Computed values

Ag12In3Bi (Im-3m, #229), -2.4% uniaxial strain along [001]
functional: r²SCAN
volume: 18.9 A^3/atom

CrMn2AlB4 (Pmmm, #47)
functional: HSE06
volume: 8.1 A^3/atom

TiPdAu6 (C2/m, #12)
functional: EAM (force field)
volume: 16.9 A^3/atom

InAl3NAs3 (P3m1, #156)
functional: PET-MAD-S 1.6 (machine-learned potential)
volume: 20.9 A^3/atom

Co2AlSi (Fm-3m), spins alternating (110) planes
functional: HSE06
volume: 10.9 A^3/atom

HfTi4MoSi4 (P4/m), +2.4% uniaxial strain along [110]
functional: MACE-MPA-0 (machine-learned potential)
volume: 15.5 A^3/atom

Mg3Hg3Se4Te2 (P3m1, #156), at 1 GPa
functional: r²SCAN0
volume: 28.9 A^3/atom

In4BiAs2Sb (C2, #5)
functional: PBEsol
volume: 32.1 A^3/atom

W (Pm-3n), -1% uniaxial strain along [111]
functional: SevenNet-l3i5 (machine-learned potential)
volume: 16.4 A^3/atom
measured: unstrained W (Pm-3n): volume = 16.42 Å³/atom (diffraction)

Ni2CuSn (Fm-3m), +3% uniaxial strain along [110]
functional: r²SCAN+SOC
volume: 13.0 A^3/atom
measured: unstrained Ni2CuSn (Fm-3m): volume = 13.05 Å³/atom (diffraction)

Co8Ru (I4/mmm)
functional: PBEsol
volume: 10.8 A^3/atom

K3Ag3SbAs (R3m, #160), at 1.5 GPa
functional: PBEsol
volume: 26.9 A^3/atom

H2Zn2O3 (P-3m1, #164)
functional: rev-vdW-DF2
volume: 8.8 A^3/atom

indium monosulfide (InS) (P6_3/mmc, #194), at 4 GPa
functional: r²SCAN+D3(BJ)
volume: 24.1 A^3/atom
measured: InS (Pnnm) at ambient pressure: volume = 23.29 Å³/atom (diffraction)

FeIr3 (Pm-3m, #221)
functional: TM
remark: not the ground state; doubtful
volume: 13.2 A^3/atom

C6H3Cl3 (C2/c), -2.4% biaxial strain in the (001) plane
functional: HSE06+D3
volume: 14.9 A^3/atom